DFT results

| Crystal | Symmetry | System | expt. | Method | Remark | Result |
|---|---|---|---|---|---|---|
| In3Al5P8 | #8 | neutral antisite aluminum on the phosphorus sublattice (AlP) (site 7 of 8), supercell of 32 atoms | - | PBEsol | - | theoretical HOMO-LUMO energy gap ΔEHL 0.000 eV |
| Sn4Se5S3 | #8 | ultrathin sheet, 2-layer | - | SCAN | - | theoretical Eg (direct) 1.088 eV |
| W3Ge2Si4 | #12 | (010) surface plane, 4.6 Å thick film | - | LDA | - | work function 4.9 eV |
| GaAlB2N4 | #156 | (11-20) surface plane, 4.3 Å thick film | - | PET-MAD-S 1.6 (machine-learned potential) | - | specific surface energy 1.3 J/m^2 |
| fcc Ca | #225 | (110) surface plane, 5.8 Å thick film | - | MEAM (force field) | - | specific surface energy 0.5 J/m^2 |
| BiSb3Te6 | #8 | neutral antimony vacancy (VSb) (site 1 of 3), vs. pure elements, 30 atoms/cell | - | PBE+D3(BJ) | - | defect formation enthalpy ΔHf 1.7 eV |
| SnO | Pmn21 | sheet, 4 layers | SnO (P4/nmm): optical gap 4.2 eV (nanostructure, 1 layer, electron energy-loss onset) | r2SCAN+rVV10 | - | theoretical band gap 1.9 eV |
| Hg3STe2 | #156 | - | - | r2SCAN | - | lattice parameter a 4.507 Å; lattice parameter c 11.03 Å |
| WMoS4 | #187 | neutral tungsten self-interstitial (W_i), vs. pure elements, 24 atoms/cell | - | PBE | doubtful: it includes the strain energy of another functional's geometry | defect formation enthalpy ΔHf 3.1 eV |
| L11 CoPt | #166 | - | CoPt (P4/mmm): density 15.5 g/cm³ | PBEsol | - | lattice parameter a 2.668 Å; lattice parameter c 12.71 Å; theoretical density 16.15 g/cm³; avg. NN distance rNN 2.619 Å; min. internuclear distance 2.619 Å |
| Mg2CdZnTe4 | Cm | neutral Te vacancy (next to 3 Mg and 1 Zn), 32-atom cell, from the pure elements | - | AM05 | doubtful: it includes the strain energy of another functional's geometry | defect formation enthalpy ΔHf 3.4 eV |
| TaN | #194 | - | TaN (ε, hexagonal B35): band gap 0 eV (a metal, no gap) | r2SCAN+SOC | - | theoretical band gap 0.0 eV |
| CdZnSiO4 | #24 | neutral oxygen vacancy (VO) (site 1 of 2), vs. pure elements, 28 atoms/cell | - | MACE-MPA-0 (machine-learned potential) | - | defect formation enthalpy ΔHf 4.9 eV |
| 6H-SiC | P63mc | - | band gap 3.0 eV (6H, 300 K, indirect) | HSE06@PBE | - | theoretical max. energy gap near EF 2.933 eV; theoretical HOMO-LUMO energy gap ΔEHL 2.933 eV |
| InTe | #194 | ultrathin sheet, 2-layer | - | r2SCAN+rVV10 | - | hole effective mass (harmonic mean over directions) 2.002 m0 |
| LaNi2As2 | #67 | substitutional zinc on the nickel site (ZnNi) (4-fold site), sublattice concentration 1/12 | - | PBEsol | - | lattice parameter a 5.970 Å; lattice constant b 5.978 Å; lattice parameter c 9.397 Å; ⟨d⟩ from the doped site to its 4 NNs 2.516 Å; ΔV/V (per-atom volumes) 1.092 % |
| MgZn2O3 | P3m1 | (11-20) surface, 9.7 Å film | - | PBE+D3(BJ) | - | electron affinity 4.1 eV |
| rock-salt ZrN | - | (001) surface plane, 13.8 Å thick film | ZrN (Fm-3m): work function 3.9 eV | r2SCAN | - | work function 2.2 eV |
| SnGeO2 | #129 | - | - | rVV10 | - | lattice parameter a 3.778 Å; lattice parameter c 9.430 Å |
| WSSe | R3m | sheet, 1 layer | WSSe (alloy, P63/mmc): optical gap 1.77 eV (1 layer, micro-photoluminescence peak) | HSE06@PBE | - | theoretical Eg (direct) 2.354 eV |
| ZrTi3Si4 | Pm | Hf substituting for Zr, 1 in 4 | - | LAK | doubtful: it includes the strain energy of another functional's geometry | substitutional energy 0.2 eV |
| LaCuOSe | #129 | - | volume 18.19 Å³/atom (diffraction) | SevenNet-l3i5+D3(BJ) (machine-learned potential) | - | mean atomic volume 18 Å³/atom |
| GeSSe | #9 | substitutional gallium on the germanium site (GaGe), with 12.5% gallium | - | PBE | - | lattice parameter a 8.233 Å; lattice constant b 8.192 Å; lattice parameter c 6.180 Å; ⟨d⟩ from the doped site to its 4 NNs 2.386 Å; ΔV/V (per-atom volumes) -2.012 % |
| KIn3 | Fm-3m | (110) surface, 8.0 Å film | - | PBE | - | work function 2.9 eV |
| Si2CO2 | #119 | ultrathin sheet, 2-layer | - | revPBE+D3(BJ) | - | electron affinity 4.3 eV |
| Zn4SnSiO8 | #216 | - | - | MACE-MPA-0+D3(BJ) (machine-learned potential) | - | arithmetic mean of the Voigt and Reuss shear moduli 46.84 GPa; VRH Young's modulus 128.6 GPa; single-crystal elastic constant C11 206.1 GPa; single-crystal elastic constant C12 149.3 GPa; single-crystal elastic constant C44 65.53 GPa; maximum phonon frequency at Γ (simulation cell) 728.3 cm⁻¹ |
| Fe | - | (001)-oriented slab, thickness ≈ 10 Å, Ru substituted for the outermost Fe | - | LDA | - | work function 5.0 eV |
| Al3GaO6 | #146 | - | - | SevenNet-0+D3(BJ) (machine-learned potential) | - | mean atomic volume 9 Å³/atom |
| TaWS4 | Cm | - | - | PBE+D3(BJ) | - | mean atomic volume 18 Å³/atom |
| scrutinyite (PbO2) | - | (100) surface plane, 10.1 Å thick film | - | PBEsol | - | valence band maximum below the vacuum level 7.8 eV |
| Ca2WN2 | #12 | - | - | PBE | - | min. internuclear distance 1.884 Å |
| IrNiGeSi | #26 | (010) surface plane, 11.8 Å thick film | - | r2SCAN | doubtful | average DOS within approximately ±0.2 eV of the Fermi level 0.311 states/eV per atom |